Computed values

crystal  space group  case  theory  remark  net magnetic moment μ [μB/atom]  observed
Fe2MgSr3O9  P3m1, trigonal  -  AM05  -  0.0  -
Ag3NiCo4  R-3m, rhombohedral  in the Co4NiCu3 lattice  TM  -  0.9  -
Fe2YSrO5  P4/mmm, tetragonal  -  HSE06  -  1.0  -
CoNi7  Fm-3m  -1.5% biaxial strain in the (001) plane  AM05  -  0.7  -
ReSnSSe3  Pm, monoclinic  -  MS-PBEl  -  0.2  -
ordered VPtSe3.5Te0.5  P3m1, trigonal  alternating spin-up and spin-down (10-10) planes  N12-SX  -  0.0  -
FeLaO3  R-3c, rhombohedral  AFM ↑↓↑↓  PBEsol+U  -  0.0  FeLaO3 (orthorhombic perovskite, Pnma): saturation moment per atom 0.0088 μB (single crystal, in a saturating field, weak ferromagnetic moment of canted antiferromagnet)
InCoMn2  F-43m, cubic  -  LDA (VWN)  doubtful  0.5  saturation moment per atom 0.475 μB (polycrystal, 5 K, SQUID)
half-Heusler ErNiSb  F-43m  +2% biaxial strain in the (110) plane, other dimensions held  HSE06  -  1.0  -
Co6TaHf2Sc3  Cmmm, orthorhombic  -  r2SCAN  -  0.4  -
UGeSe  I4/mmm, tetragonal  +0.5% [001] uniaxial strain  mBEEF  -  0.7  -
CrScO4  I41/amd, tetragonal  alternating spin-up and spin-down (001) planes  OFR2  -  0.0  -
MnPtO2  R-3m, rhombohedral  in the PtCoO2 lattice  r2SCAN  -  0.9  -
AgCo6Ni  P4/mmm, tetragonal  pressure: 3 GPa  r2SCAN  -  1.5  -
Al8Fe4Hf  I4/mmm, tetragonal  pressure: 5 GPa  MVS  -  0.6  -
ErYbLi2F8  I-4, tetragonal  -  HSE06  4f moments left out  0.2  -
PdAg3Co12  P-6m2, hexagonal  -  PBEsol  -  1.2  -
IrZrSr2O6  C2/m, monoclinic  -  LDA  -  0.0  -
Pt3V2S3Se7  P3m1, trigonal  -  rev-vdW-DF2  -  0.2  -
NiLaO6Br  P312, trigonal  uud state  PBEsol+SOC  -  0.1  -
Pt2Co5Mn3  P3m1, trigonal  -  PBEsol  doubtful: the run may have ended in a false, metastable or unconverged electronic or spin state  0.3  -
NpCl3  P63/m, hexagonal  -  PBEsol  -  1.0  -
Ni4Pt3Co  Imm2, orthorhombic  -  LDA (VWN)  -  0.7  -
UO2Br  Cmcm, orthorhombic  +2.4% uniaxial deformation along [100], cell otherwise fixed  rVV10  -  0.2  -
Ti2CoVSi2  R3m  -  PBEsol+SOC  -  0.3  -
tetragonal WNiSr2O6  -  +1% [001] uniaxial strain  HSEsol  -  0.2  -
Cu4O3  I41/amd, tetragonal  under biaxial strain of -2.4% in the (110) plane  PBEsol  -  0.1  -
NiPdCo2Fe4  P4mm, tetragonal  -2% [110] uniaxial strain  PBEsol  -  1.9  -
RuCl2F6  R-3, rhombohedral  -  r2SCAN  -  0.2  -
AgTi  Fd-3m, cubic  -  PBEsol  doubtful: the cell isn't fully relaxed  0.0  -
IrMoTaMn  F-43m, cubic  -  r2SCAN  doubtful  0.8  -
Am  I4/mmm, tetragonal  -  PBEsol+SOC  -  0.0  -